Lattice constant a, by material and method

### santarosaite (CuB2O4)
| source | value | notes |
|---|---|---|
| hybrid DFT (HSE06) | 11.48 Å | calculated |
| DFT (PBEsol) | 11.48 Å | calculated |
| PBE0 | 11.48 Å | calculated |
| measured | 11.497 Å | single crystal, 298 K, single-crystal X-ray diffraction |
| measured | 11.484 Å | tetragonal |

### Sn3PO4F3 (R3)
| source | value | notes |
|---|---|---|
| DFT (r2SCAN) | 11.96 Å | calculated |
| DFT (PBE) | 12.33 Å | calculated |
| measured | 11.854 Å | single crystal, 295 K, single-crystal X-ray diffraction |
| measured | 11.87 Å | diffraction |

### TbB12 (Fm-3m)
| source | value | notes |
|---|---|---|
| DFT (PBEsol) | 7.441 Å | calculated |
| measured | 7.504 Å | UB12 type, 78 K |
| measured | 7.505 Å | UB12 type |

### Cd4OF6 (P42/nmc)
| source | value | notes |
|---|---|---|
| hybrid DFT (HSE06) | 7.54 Å | calculated |
| DFT (r2SCAN) | 7.505 Å | calculated |
| measured | 7.499 Å | 293 K, diffraction |

### antifluorite Be2B
| source | value | notes |
|---|---|---|
| PBE0 | 4.558 Å | calculated |
| DFT (PBE) | 4.57 Å | calculated |
| DFT (PBEsol) | 4.553 Å | calculated |
| measured | 4.67 Å | cubic |
| measured | 4.663 Å | anti-fluorite, 298 K |
| measured | 4.661 Å | fluorite type |

### CrNiAs (P-62m)
| source | value | notes |
|---|---|---|
| DFT (PBE) | 6.216 Å | calculated |
| DFT (PBEsol) | 6.09 Å | calculated |
| DFT (LDA) | 5.865 Å | calculated |
| measured | 6.113 Å | 298 K, powder X-ray diffraction |
| measured | 6.102 Å | diffraction |

### Hf5NiSb3 (P63/mcm)
| source | value | notes |
|---|---|---|
| DFT (PBE) | 8.564 Å | calculated |
| DFT (r2SCAN) | 8.531 Å | calculated |
| measured | 8.469 Å | Hf5Sn3Cu type |

### ZnMn2Se4 (Fd-3m)
| source | value | notes |
|---|---|---|
| DFT (PBEsol) | 10.45 Å | calculated |
| DFT (PBE) | 10.69 Å | calculated |
| measured | 10.9 Å | spinel |

### pyrochlore Y2V2O7
| source | value | notes |
|---|---|---|
| PBE+U | 10.11 Å | calculated |
| DFT (r2SCAN) | 10 Å | calculated |
| measured | 10.014 Å | X-ray diffraction |

### calcite-type MnCO3
| source | value | notes |
|---|---|---|
| DFT (r2SCAN) | 4.774 Å | calculated |
| PBE0 | 4.775 Å | calculated |
| DFT (LDA) | 4.683 Å | calculated |
| measured | 4.78 Å | rhodochrosite |

### Cu2TlSe2 (I4/mmm)
| source | value | notes |
|---|---|---|
| DFT (PBEsol) | 3.782 Å | calculated |
| DFT (r2SCAN) | 3.857 Å | calculated |
| measured | 3.857 Å | - |
| measured | 3.852 Å | X-ray diffraction |

### eulytine (Bi4Si3O12)
| source | value | notes |
|---|---|---|
| DFT (PBEsol) | 10.28 Å | calculated |
| DFT (PBE) | 10.46 Å | calculated |
| DFT (r2SCAN) | 10.31 Å | calculated |
| measured | 10.3 Å | eulytite, neutron diffraction |
| measured | 10.278 Å | diffraction |